First-principles data

Formula	Space group	Case	Method	Remark	Result	lab value
scheelite-type LiGdF4	-	-	optB86b-vdW	-	a 5.227 Å; unit cell dimension c 10.981 Å	-
rock-salt CaTe	Fm-3m	on the r2SCAN+rVV10 structure	G0W0 and the Bethe-Salpeter equation, for the lowest exciton, which may be dark or indirect	estimated for the indirect exciton, with the direct one at 4.18 eV	calculated optical gap E_opt 3.00 eV	optical gap 4.1 eV
monoclinic Li3BO3	P2_1/c	-	RPBE	-	volume 9.3 Å3/atom	volume 8.74 Å³/atom (diffraction)
CsCl-type YMg	-	-	rev-vdW-DF2	-	a 3.776 Å	a = 3.796 Å (experiment quoted from Pearson's Handbook)
beta-PbO2	P4_2/mnm	-	MACE-MPA-0 (a learned potential that was trained on PBE), at its own relaxed structure and not DFT's	-	volume 14.9 Å3/atom	volume 13.88 Å³/atom (diffraction)
hexagonal Pt2B	P6_3/mmc	-	PBEsol	-	enthalpy of formation -0.20 eV per atom	-
cubic Zr3N4	-	-	revTPSS	-	volume 11.0 Å3/atom	volume 10.94 Å³/atom (diffraction)
Tb3Fe5O12 garnet	-	-	HSEsol	-	bulk modulus B 179 GPa	-
γ-Sn3N4	-	-	PBE	-	bulk modulus B 160 GPa	bulk modulus 149 GPa (γ, spinel, equation of state)
CsCl-type CsBr	-	-	r²SCAN+D3	-	calculated minimum vertical gap between the valence and conduction bands 5.30 eV	band gap 7.3 eV (CsCl type, mostly low-temperature values)
scheelite-type LiLuF4	-	-	HSE06+D3	-	calculated minimum vertical gap between the valence and conduction bands 10.17 eV	band gap 10.4 eV (scheelite, single crystal)
L12 Cu3Au	Pm-3m	-	MS2	-	a 3.710 Å	a = 3.74 Å (ordered cubic)